At the DFT-HSE06 level, ZnInYLa (F-43m) shows a V/N of 27.2 Å3/atom.
According to DFT-HSE06, Al4CO4 (I-4) has a computed minimum direct band gap of 4.928 eV.
At the DFT-r2SCAN level, D019 Mn3Ge (under biaxial strain of +2.4% in the (11-20) plane, other dimensions fixed) (remark: without LO-TO splitting) shows a maximum zone-center phonon frequency (no LO-TO splitting) of 259 cm^-1.
According to DFT-HSE06, cubic GeTe (Fm-3m) has a V/N of 26.4 Å3/atom. In the lab, it shows a volume of 26.81 Å³/atom (diffraction).
At the DFT-PBEsol level, NaO2Cl (C2/c) shows a static relative permittivity of 4.8.
At the DFT-r2SCAN level, Li5HBr3F (Cm) shows a volumetric mass density of 2.550 g/cc, an average distance from each atom to its closest neighbor of 2.111 Å, a unit-cell parameter a of 12.53 Å, a length of lattice vector b of 3.563 Å, a unit-cell edge length c of 8.991 Å and a cell angle beta (conventional cell) of 107.3 deg.
According to r2SCAN+rVV10, ScNiCu (Imma) has a V/N of 13.9 Å3/atom.
According to r2SCAN0, ZnMg5O6 (P4/mmm) (under an applied pressure of 1.5 GPa) has a computed minimum direct band gap of 6.860 eV.
According to DFT-HSE06, GaIn3As3Sb (Pmm2) has a V/N of 28.5 Å3/atom.
At the PET-OMat-S+D3(BJ) (machine-learned potential) level, TiTeHI (R3m) shows a bulk modulus K of 43 GPa.
At the DFT (LDA) level, Cd2HgBeS4 (R3m) shows a V/N of 21.6 Å3/atom.
At the DFT-HSE06 level, phi-In2Ag (under biaxial strain of -3% in the (001) plane, other dimensions fixed) (remark: without LO-TO splitting) shows a maximum zone-center phonon frequency (no LO-TO splitting) of 188 cm^-1.
According to DFT-HSE06, chalcopyrite SnZnAs2 has a computed minimum direct band gap of 0.665 eV. In experiments on it, the band gap is 0.73 eV (chalcopyrite, 300 K).
At the DFT-r2SCAN level, Al4GaP2As3 (I-4m2) shows an orientationally averaged effective hole mass (harmonic average) of 0.279 m_0.
According to r2SCAN+rVV10, Mn2HgCd3Te6 (P3m1) (remark: not the ground state) has a net magnetization of 0.83 μB per atom.
At the BEEF-vdW level, PtPdTe3S (P3m1) shows an E_form of -0.27 eV per atom.
At the optB88-vdW level, PdCu6Zn (P4/mmm) shows a near-Fermi-level density of states (DOS, window half-width ≈ 0.2 eV) of 0.294 states/eV per atom.
According to HSEsol, LaYPtCu (Amm2) (on the lattice of LaYPtPd) has a computed bandgap of 0.00 eV.
According to B1WC, GaInN2 (R3m) has a computed minimum direct band gap of 1.108 eV. When In0.5Ga0.5N (alloy, wurtzite, P63mc) is measured, the band gap is 1.75 eV (film, 295 K, optical absorption).
At the DFT-PBEsol level, CdMn2Y (R3m) (remark: doubtful) shows a vL (polycrystal) of 3.522 km/s, a speed of sound (shear waves, polycrystal) of 1.889 km/s and a Debye characteristic temperature from elastic data of 236.6 K.
At the WC level, AlFe2Zr2 (C2/m) shows a near-Fermi-level density of states (DOS, window half-width ≈ 0.4 eV) of 0.924 states/eV per atom.
At the DFT-PBEsol level, V2HfTaN4 (Pmm2) (using the TaNbV2N4 cell parameters) shows a resistivity ρ at 300 K of 32.3 micro-ohm cm.
At the MACE-MPA-0 (machine-learned potential) level, SnPd (Pnma) shows an E_form of -0.53 eV per atom.
At the DFT-HSE06 level, NbAgCo4 (F-43m) shows a computed bandgap of 0.00 eV.
At the DFT-HSE06 level, OsSi4P4 (P1) shows a computed bandgap of 2.12 eV.
According to PET-OMAD-S (machine-learned potential), ilmenite-type SnMgO3 has a V/N of 11.3 Å3/atom.
According to WC, PbAlRe (I4mm) has a softest optical mode frequency at q = 0 (negative if unstable) of 102.5 cm^-1.
According to DFT (LDA), tetragonal PbTiO3 (P4mm) (+2.25% shear strain between [001] and [100]) has a computed bandgap of 1.78 eV.
According to DFT-r2SCAN, AuPO4 (C2/c) has a unit-cell parameter a of 7.729 Å, a unit-cell edge length c of 7.728 Å, a volumetric mass density of 5.702 g/cc, an average distance from each atom to its closest neighbor of 1.618 Å and a cell angle beta (conventional cell) of 97.74 deg.
According to Stillinger-Weber (force field), Zn3HgCd3Te7 (R3m) has an elastic stiffness c44 of 16.08 GPa, a νH of 0.320, a vL (polycrystal) of 3.462 km/s, a speed of sound (shear waves, polycrystal) of 1.781 km/s and a Debye characteristic temperature from elastic data of 188.3 K.
At the DFT-HSE06 level, Sc2S (P4/nmm) shows a near-Fermi-level density of states (DOS, window half-width ≈ 0.2 eV) of 0.548 states/eV per atom.
At the DFT-HSE06 level, Ge3Pb3C2 (R3m) shows a V/N of 21.5 Å3/atom.